compound, symmetry, system, functional, remark, result, lab value
hexagonal zinc telluride, P63mc, "+2.4% shear, axes [11-20] and [0001]", DSH, -, calculated direct band gap 2.505 eV, "ZnTe (P63mc): band gap = 2.3 eV (nanostructure, micro-photoluminescence of single nanowires at room temperature)"
indium gallium aluminum nitride (InGaAl2N4), Cm, -, HSE06, -, calculated direct band gap 2.945 eV, -
In4GaP5, Imm2, -, HISS, -, calculated direct band gap 1.926 eV, "Ga0.2In0.8P (alloy, F-43m): band gap = 1.54 eV (single crystal, 300 K, direct, absorption)"
HgInPTe, R3m, -1.5% biaxial strain in the (10-10) plane, HSE12s, doubtful, calculated direct band gap 0.200 eV, -
AsAu2O8P, C2, "ε_[010] = +1.2%, uniaxial", HSE06, -, calculated direct band gap 3.615 eV, -
calcium tantalum oxide (Ca3Ta2O8), C2/m, -, HISS+SOC, -, calculated direct band gap 6.765 eV, -
ordered Mo0.25W0.75S2, P-6m2, -, TASK, -, calculated direct band gap 1.994 eV, "Mo0.25W0.75S2 (alloy, P63/mmc): band gap = 2.27 eV (1 layer, 300 K, scanning tunnelling spectroscopy)"
CdZn4S3Se2, R3m, -, HSE06, -, calculated direct band gap 2.308 eV; direction-averaged hole mass mh (harmonic mean) 0.425 m₀, -
Ga2Se3 (gallium sesquiselenide), Pnma, -, rVV10, -, calculated direct band gap 0.735 eV, "Ga2Se3 (α, sphalerite, F-43m): smallest direct gap = 2.1 eV"
MgPSb3Si2Zn, P1, "uniaxial strain ∥ [001]: +1.6%, transverse dimensions constant", DD-r2SCANH, -, calculated direct band gap 1.374 eV, -
Mg3HgSe4, R-3m, -, HSEsol, -, calculated direct band gap 1.274 eV, -
Ba2CuAgCd2S5, Cm, "+2.25% biaxial strain in the (001) plane, other dimensions held", HSE06, -, calculated direct band gap 1.872 eV; E(ε) − E(0) 8.531 meV atom⁻¹; ⟨σ∥⟩ (tension positive) 2.402 GPa, -
K3S2Se2V, Cmm2, -, r2SCAN, -, calculated direct band gap 2.106 eV, -
mercury hafnium fluoride (HgHfF6), R-3, -, HSE06, -, calculated direct band gap 6.455 eV, -
titanium tin carbide (Ti2Sn3C5), R3m, -, LDA, -, calculated direct band gap 1.415 eV, -
AuCl2Cs4H, P2/m, "ε_[010] = +0.5%, uniaxial", DD-RSH-CAM, -, calculated direct band gap 4.952 eV, -
GeSi5, I-4m2, at p = 2 GPa, vdW-DF3-opt2, -, calculated direct band gap 0.551 eV, -
cesium zinc phosphide (Cs4ZnP2), R-3m, -, HSE06, -, calculated direct band gap 1.810 eV, -
As4GeMg2Si, I-4, -, PBEsol, -, calculated direct band gap 1.093 eV, -
Bi2BrLaO4, P4/mmm, -, vdW-DF-cx, -, calculated direct band gap 1.244 eV, -
Ge4SSe2Te, R3m, -, optB88-vdW, -, calculated direct band gap 0.716 eV, -
potassium gallium bromide (K4GaBr5), I4, "(001) biaxial strain, ε = +3%", rSCAN, -, calculated direct band gap 3.963 eV, -
GaPOS3, P1, -1.2% uniaxial strain along [001], GW (G0W0 from HSE06), -, calculated direct band gap 5.266 eV, -
InGa2AlP4, P-42m, -, r2SCAN+D3(BJ), -, calculated direct band gap 1.807 eV, -
Be2Cd3Se2Te3, Imm2, at p = 2 GPa, B3PW91, -, calculated direct band gap 2.149 eV, -
AsOYZn, P4/nmm, constrained to the YZnPO lattice, evGW0@r2SCAN, -, calculated direct band gap 1.850 eV, unstrained AsOYZn (P4/nmm): band gap = 1.9 eV (optical)
Sr2InO3F, P4/nmm, -, PBEsol, -, calculated direct band gap 2.969 eV, -
wurtzite gallium mononitride, P63mc, "(10-10) biaxial strain, ε = +1%", GAM, -, calculated direct band gap 1.571 eV, "unstrained GaN (wurtzite, P63mc): band gap = 3.4 eV (optical)"
Au4Rb4SSe2Te, Imm2, at p = 6 GPa, r2SCAN, -, calculated direct band gap 2.514 eV, -
zinc-blende GaAs, F-43m, -, N12-SX, -, calculated direct band gap 1.384 eV, band gap = 1.42 eV (300 K)
MgHfO3, R-3, -, AM05, -, calculated direct band gap 5.123 eV, -
magnesium silver tin sulfide (MgAg2SnS4), I-42m, -, AM05, -, calculated direct band gap 0.604 eV, -